Calculated properties

Task: estimate the r2SCAN result for rhombohedral Ti4Pt3NiGe4 in R3m (+1.5% biaxial strain in the (0001) plane).
Answer: lattice parameter a 4.216 Å, c 40.30 Å, mass density 9.040 g/cc, average nearest-neighbor distance ⟨dNN⟩ 2.525 Å, shortest Ni–neighbor distance in the first coordination shell 2.404 Å and maximum first-shell bond length around nickel 2.543 Å

Task: estimate the PBE result for orthorhombic MoAg in Cmmm (+2% uniaxial strain along [001]).
Answer: lattice parameter a 3.289 Å, b-axis length 4.175 Å, c 4.838 Å, mass density 10.19 g/cc, average nearest-neighbor distance ⟨dNN⟩ 2.658 Å and shortest Mo–neighbor distance in the first coordination shell 2.658 Å

Q: What does PBEsol give for cubic KEuHfWO6 in F-43m (at 1.5 GPa)?
A: The lattice parameter a is 8.001 Å, the mass density is 8.420 g/cc, the average nearest-neighbor distance ⟨dNN⟩ is 2.132 Å, the shortest Hf–neighbor distance in the first coordination shell is 2.057 Å, the maximum first-shell bond length around hafnium is 2.057 Å and the relative change in volume ΔV/V0 is -0.769 %.

Q: What does PBE+D3(BJ) give for WSeTe in P63mc?
A: The lattice parameter a is 3.387 Å, the c is 13.24 Å, the mass density is 9.858 g/cc, the average nearest-neighbor distance ⟨dNN⟩ is 2.603 Å, the shortest Te–neighbor distance in the first coordination shell is 2.717 Å and the maximum first-shell bond length around tellurium is 2.717 Å.

Task: estimate the PBEsol result for monoclinic BaLa2ZrO6 in P21/c.
Answer: lattice parameter a 10.09 Å, b-axis length 5.531 Å, c 6.014 Å, mass density 5.961 g/cc, average nearest-neighbor distance ⟨dNN⟩ 2.206 Å and lattice angle β of the conventional cell 91.01 degrees

Q: What does PBE give for CsCl-type CoFe?
A: The lattice parameter a is 2.841 Å, the mass density is 8.308 g/cc, the average nearest-neighbor distance ⟨dNN⟩ is 2.461 Å, the shortest Fe–neighbor distance in the first coordination shell is 2.461 Å and the maximum first-shell bond length around iron is 2.461 Å.
As measured, it has a = 2.857 Å (CsCl type) and a density of 8.2 g/cm³ (wairauite).

Task: estimate the PBEsol result for hexagonal MnSe in P63/mmc (+1% uniaxial strain along [0001]).
Answer: lattice parameter a 3.668 Å, c 6.107 Å, mass density 6.249 g/cc, average nearest-neighbor distance ⟨dNN⟩ 2.611 Å, shortest Se–neighbor distance in the first coordination shell 2.611 Å and maximum first-shell bond length around selenium 2.611 Å
When unstrained MnSe (NiAs type, P63/mmc) is measured, a = 3.87, c = 6.3 Å (powder, 4.2 K, neutron diffraction). When unstrained MnSe (cubic, Fm-3m) is measured, the density is 5.35 g/cm³.

Q: What does LDA give for tetragonal NaBiTi2O6 in P4mm?
A: The lattice parameter a is 5.383 Å, the c is 4.033 Å, the mass density is 6.021 g/cc, the average nearest-neighbor distance ⟨dNN⟩ is 1.953 Å, the shortest Na–neighbor distance in the first coordination shell is 2.439 Å and the maximum first-shell bond length around sodium is 2.734 Å.
In experiments on Na0.5Bi0.5TiO3 (alloy, rhombohedral perovskite, R3c), the density is 6.01 g/cm³ (ceramic, X-ray density, powder XRD Rietveld).

Task: estimate the PBEsol result for YNbO4 in P2/c.
Answer: lattice parameter a 5.090 Å, b-axis length 5.395 Å, c 5.281 Å, mass density 5.662 g/cc, average nearest-neighbor distance ⟨dNN⟩ 1.967 Å and lattice angle β of the conventional cell 96.11 degrees
Experiment gives YNbO4 (β-fergusonite, C2/c) a density of 5.57 g/cm³ (calculated from cell).

Q: What does PBEsol give for monoclinic In4Ga2PAs5 in C2 (+0.75% biaxial strain in the (001) plane)?
A: The lattice parameter a is 5.942 Å, the b-axis length is 17.95 Å, the c is 5.851 Å, the mass density is 5.344 g/cc, the average nearest-neighbor distance ⟨dNN⟩ is 2.527 Å and the shortest As–neighbor distance in the first coordination shell is 2.489 Å.

Task: estimate the PBE result for rhombohedral Ni3Cu3Sn2 in R-3m (at 7.5 GPa).
Answer: lattice parameter a 4.184 Å, c 20.73 Å, mass density 9.574 g/cc, average nearest-neighbor distance ⟨dNN⟩ 2.552 Å, shortest Sn–neighbor distance in the first coordination shell 2.547 Å and maximum first-shell bond length around tin 2.999 Å

Task: estimate the r2SCAN result for Ta2O5 in Pmm2 (-3% biaxial strain in the (001) plane).
Answer: lattice parameter a 3.724 Å, b-axis length 7.114 Å, c 6.336 Å, mass density 8.743 g/cc, average nearest-neighbor distance ⟨dNN⟩ 1.909 Å and shortest O–neighbor distance in the first coordination shell 1.887 Å
In the lab, unstrained Ta2O5 (phase not stated) shows a density of 8.24 g/cm³.

Q: What does PBEsol give for orthorhombic LiScSTe in Pmm2 (-1% biaxial strain in the (001) plane)?
A: The lattice parameter a is 4.133 Å, the b-axis length is 4.917 Å, the c is 4.220 Å, the mass density is 4.096 g/cc, the average nearest-neighbor distance ⟨dNN⟩ is 2.488 Å and the shortest S–neighbor distance in the first coordination shell is 2.404 Å.

Task: estimate the PBEsol result for trigonal SiGe7 in P3m1 (-4.5% uniaxial strain along [0001]).
Answer: lattice parameter a 4.028 Å, c 12.49 Å, mass density 5.076 g/cc, average nearest-neighbor distance ⟨dNN⟩ 2.397 Å, shortest Si–neighbor distance in the first coordination shell 2.348 Å and maximum first-shell bond length around silicon 2.422 Å

Q: What does PBEsol give for tetragonal Ti2CoCu in P4/mmm?
A: The lattice parameter a is 2.925 Å, the c is 6.218 Å, the mass density is 6.812 g/cc and the average nearest-neighbor distance ⟨dNN⟩ is 2.566 Å.

Q: What does PBE give for BaNi2P2 in I4/mmm (-1% biaxial strain in the (001) plane)?
A: The lattice parameter a is 3.914 Å, the c is 12.10 Å, the mass density is 5.672 g/cc, the average nearest-neighbor distance ⟨dNN⟩ is 2.472 Å, the shortest Ba–neighbor distance in the first coordination shell is 3.368 Å and the maximum first-shell bond length around barium is 4.133 Å.
In the lab, unstrained BaNi2P2 (I4/mmm) shows a = 3.947, c = 11.82 Å.

Task: estimate the PBE+D3(BJ) result for trigonal WSSe in P3m1.
Answer: lattice parameter a 3.215 Å, c 24.91 Å, mass density 8.783 g/cc and average nearest-neighbor distance ⟨dNN⟩ 2.462 Å

Task: estimate the PBE result for α-MnTe in P63/mmc (-3% biaxial strain in the (0001) plane) (remark: doubtful).
Answer: lattice parameter a 3.995 Å, c 6.658 Å, average nearest-neighbor distance ⟨dNN⟩ 2.844 Å, shortest Te–neighbor distance in the first coordination shell 2.844 Å and maximum first-shell bond length around tellurium 2.844 Å
In experiments on unstrained MnTe (NiAs type (B8), P63/mmc), a = 4.146, c = 6.709 Å (X-ray diffraction).

Task: estimate the PBEsol result for Li2HOCl in Pnma (+1.2% biaxial strain in the (001) plane).
Answer: lattice parameter a 9.764 Å, b-axis length 5.475 Å, c 5.468 Å, mass density 1.508 g/cc, average nearest-neighbor distance ⟨dNN⟩ 1.616 Å and shortest Li–neighbor distance in the first coordination shell 1.927 Å

Task: estimate the PBE result for rhombohedral Hf4ZrC5 in R-3m (-2% biaxial strain in the (0001) plane).
Answer: lattice parameter a 3.229 Å, c 40.79 Å, mass density 11.70 g/cc, average nearest-neighbor distance ⟨dNN⟩ 2.304 Å, shortest C–neighbor distance in the first coordination shell 2.301 Å and maximum first-shell bond length around carbon 2.325 Å

Q: What does PBEsol give for trigonal SrZn2PAs in P3m1?
A: The lattice parameter a is 4.119 Å, the c is 7.113 Å, the mass density is 5.152 g/cc and the average nearest-neighbor distance ⟨dNN⟩ is 2.592 Å.

Task: estimate the PBE result for rhombohedral Li8ZrO6 in R-3.
Answer: lattice parameter a 5.508 Å, c 15.57 Å, mass density 2.957 g/cc and average nearest-neighbor distance ⟨dNN⟩ 1.944 Å
When Li8ZrO6 (R-3) is measured, the density is 2.99 g/cm³.

Q: What does PBE give for trigonal CdHgSbCl in P3m1 (at 0.5 GPa)?
A: The lattice parameter a is 4.773 Å, the c is 7.055 Å, the mass density is 5.611 g/cc, the average nearest-neighbor distance ⟨dNN⟩ is 2.735 Å and the ⟨d⟩ from the Sb site to its 4 NNs is 2.764 Å.

Task: estimate the r2SCAN result for tetragonal Sr2HfSnO6 in I4/m (at 6 GPa).
Answer: lattice parameter a 5.645 Å, c 8.163 Å, mass density 7.257 g/cc, average nearest-neighbor distance ⟨dNN⟩ 2.146 Å and ⟨d⟩ from the Hf site to its 6 NNs 2.042 Å